Q: What does HSE12s give for a neutral germanium vacancy (site 2 of 7) in Ge<sub>7</sub>Si<sub>4</sub>C (Cm) (supercell size: 36 atoms)?
A: The average DOS within approximately ±0.4 eV of the Fermi level is 0.105 states/eV per atom.

Task: estimate the GGA-PBEsol result for a (11-20)-oriented surface of ordered In<sub>0.5</sub>Ga<sub>0.5</sub>S<sub>0.25</sub>Te<sub>0.75</sub> (R3m) (t<sub>film</sub> = 8.3 Å).
Answer: average nearest-neighbor distance 2.702 angstrom, film thickness t from the outermost nuclear positions 7.099 angstrom and minimum distance between any two atoms 2.288 angstrom

Task: estimate the HSE result for neutral antisite tellurium on the zinc sublattice (next to 3 Se and 1 Te) in ordered ZnSe<sub>0.5</sub>Te<sub>0.5</sub> (P3m1) (36-atom simulation cell, with respect to the elemental phases).
Answer: defect formation enthalpy ΔH<sub>f</sub> 3.57 eV

Task: estimate the r²SCAN result for a (11-20)-oriented surface of Mn<sub>3</sub>Fe<sub>5</sub> (R-3m) (t<sub>film</sub> = 3.6 Å) (remark: not the ground state; doubtful).
Answer: average DOS within approximately ±0.2 eV of the Fermi level 1.943 states/eV per atom

Task: estimate the SevenNet-0 (machine-learned potential) result for a (100)-oriented surface of SmSF (P4/nmm) (t<sub>film</sub> = 9.6 Å).
Answer: γ<sub>surf</sub> 0.81 J/m²

Task: estimate the r2SCAN+SOC result for Ta substituting for Nb in Nb2O3 (C2/c) (12.5% Ta).
Answer: average DOS within approximately ±0.4 eV of the Fermi level 0.239 states/eV per atom

Task: estimate the r²SCAN result for a (001)-oriented surface of ZrBi (P4/nmm) (t<sub>film</sub> = 18.8 Å).
Answer: average DOS within approximately ±0.2 eV of the Fermi level 0.552 states/eV per atom

Task: estimate the SevenNet-0 (machine-learned potential) result for IrAg<sub>2</sub>Zn<sub>8</sub> (Immm) (remark: doubtful: it relaxed to a cell whose proportions differ from the given one's by over 8%).
Answer: mean atomic volume 15.5 Å^3/atom

Q: What does HSE give for a neutral oxygen vacancy (next to 2 Al, 1 Cu and 1 In) in ordered CuIn<sub>0.5</sub>Al<sub>0.5</sub>O<sub>2</sub> (Pmma) (supercell size: 32 atoms)?
A: The theoretical max. energy gap near E<sub>F</sub> is 2.543 eV and the theoretical ε(lowest unoccupied) − ε(highest occupied) is 2.543 eV.

Q: What does r²SCAN give for a neutral O vacancy in Cs3SO4F (P-43m) (36-atom cell)?
A: The average displacement of first-nearest-neighbor atoms away from the defect site is -0.237 angstrom and the max. displacement of host atoms is 0.237 angstrom.

Task: estimate the r2SCAN+rVV10 result for Ga substituting for In in Zr2AgIn (I4/mmm) (1 in 8).
Answer: average DOS within approximately ±0.4 eV of the Fermi level 0.893 states/eV per atom

Q: What does r2SCAN+D3(BJ) give for substitutional arsenic on the nitrogen site (site 3 of 7) in Y<sub>2</sub>Sc<sub>3</sub>In<sub>2</sub>N<sub>7</sub> (R3m) (1/21 substitution)?
A: The theoretical max. energy gap near E<sub>F</sub> is 0.600 eV and the theoretical ε(lowest unoccupied) − ε(highest occupied) is 0.600 eV.

Task: estimate the GGA-PBEsol result for a (001)-oriented surface of Tl<sub>2</sub>CdGeSe<sub>4</sub> (I-42m) (t<sub>film</sub> = 16.7 Å).
Answer: work function φ 5.24 eV

Task: estimate the r²SCAN result for SrPt2Si (P3212).
Answer: cell length a 6.157 angstrom and unit cell dimension c 7.406 angstrom

Q: What does HSE give for substitutional niobium on the titanium site in Ti<sub>3</sub>Ag<sub>3</sub>S<sub>8</sub> (R-3m) (1/6 substitution)?
A: The average DOS within approximately ±0.4 eV of the Fermi level is 0.186 states/eV per atom.

Task: estimate the HSE result for a (10-10)-oriented surface of Mn<sub>2</sub>ZnO<sub>6</sub> (P-31m) (t<sub>film</sub> = 12.4 Å).
Answer: work function φ 8.07 eV

Task: estimate the WC+SOC result for substitutional antimony on the mercury site in coloradoite (mercury telluride) (doped with 25% antimony) (remark: doubtful).
Answer: imaginary refractive index (589 nm) 1.545 and optical constant n at 193 nm 1.290

Task: estimate the GGA-PBEsol result for a (100)-oriented surface of SrCo<sub>2</sub>Ga<sub>2</sub> (P4/nmm) (t<sub>film</sub> = 8.3 Å).
Answer: average DOS within approximately ±0.2 eV of the Fermi level 0.829 states/eV per atom, near-E<sub>F</sub> spin polarization -38.98 % and largest atomic spin magnetic moment 1.238 μB

Q: What does r²SCAN give for ordered La<sub>2</sub>Zn<sub>0.5</sub>Cd<sub>0.5</sub>As<sub>4</sub> (I-42m) (remark: doubtful: the cell and its end members may not have kept one structure)?
A: The enthalpy of mixing ΔH<sub>mix</sub> from the P-4m2 end members La<sub>2</sub>ZnAs<sub>4</sub> and La<sub>2</sub>CdAs<sub>4</sub> is 9.347 meV/atom.

Q: What does r²SCAN give for kaliochalcite (KH<sub>3</sub>Cu<sub>2</sub>S<sub>2</sub>O<sub>10</sub>)?
A: The cell length a is 8.964 angstrom, the lattice parameter b is 6.246 angstrom and the unit cell dimension c is 7.708 angstrom.
Measurements on it find a = 8.955, b = 6.265, c = 7.628 Å (diffraction, on the paper's own axes).

Q: What does HSE give for a (010)-oriented surface of ordered AgTe<sub>0.5</sub>SSe<sub>0.5</sub> (Cmc2<sub>1</sub>) (t<sub>film</sub> = 4.2 Å)?
A: The average nearest-neighbor distance is 2.417 angstrom, the film thickness t from the outermost nuclear positions is 2.200 angstrom and the minimum distance between any two atoms is 2.353 angstrom.

Q: What does r²SCAN give for the (10-10) surface of ScMnGe (P-62m) (22.6 Å film) (remark: doubtful)?
A: The γ<sub>surf</sub> is 1.70 J/m².

Task: estimate the r2SCAN-L result for NaTlSbCl<sub>6</sub> (P312).
Answer: average DOS within approximately ±0.4 eV of the Fermi level 0.292 states/eV per atom

Q: What does r2SCAN+SOC give for C14 Laves phase ScTc<sub>2</sub>?
A: The average DOS within approximately ±0.4 eV of the Fermi level is 0.844 states/eV per atom.